DFT results

Compound	Space group	Method	MLIP-relaxed volume (no DFT relaxation) [Å^3/atom]	MLIP formation energy (MLIP-relaxed structure, no DFT relaxation) [eV/atom]	ML-potential decomposition energy (negative if stable, structure relaxed by the potential and not by DFT) [meV/atom]	measured
tantalum vanadium carbide (TaV2C2)	Pbcn	a learned potential, on a structure that the potential relaxed and DFT didn't	11.17	-0.566	48	-
SbBO4	Pmn21	a learned potential, on a structure that the potential relaxed and DFT didn't	9.08	-1.865	137	-
mercury manganese fluoride (Hg7Mn3F20)	R-3m	a learned potential, on a structure that the potential relaxed and DFT didn't	13.02	-1.952	-4	-
potassium manganese molybdenum oxide (K5MnMoO7)	P-1	a learned potential, on a structure that the potential relaxed and DFT didn't	18.20	-1.929	68	-
Ca2SiB2O7	P2_1	a learned potential, on a structure that the potential relaxed and DFT didn't	10.01	-3.183	35	Ca2SiB2O7 (P-421m): volume = 10.19 Å³/atom (diffraction)
LiGdO2	P-4n2	a learned potential, on a structure that the potential relaxed and DFT didn't	12.64	-3.059	106	-
MnVBO4	Pnma	a learned potential, on a structure that the potential relaxed and DFT didn't	9.74	-2.513	16	-
AlRhO4H2	Pmc2_1	a learned potential, on a structure that the potential relaxed and DFT didn't	8.64	-1.761	74	-
intermetallic ZrFe5Pt4	P4/m	a learned potential, on a structure that the potential relaxed and DFT didn't	14.15	-0.383	109	-
Li4GeO4	I-4	a learned potential, on a structure that the potential relaxed and DFT didn't	11.98	-2.201	82	Li4GeO4 (Cmcm): volume = 9.60 Å³/atom (diffraction)
Cs2Co2O5	P21/c	a learned potential, on a structure that the potential relaxed and DFT didn't	22.42	-1.194	195	-
LiFeSO5	P-1	a learned potential, on a structure that the potential relaxed and DFT didn't	10.70	-1.817	70	-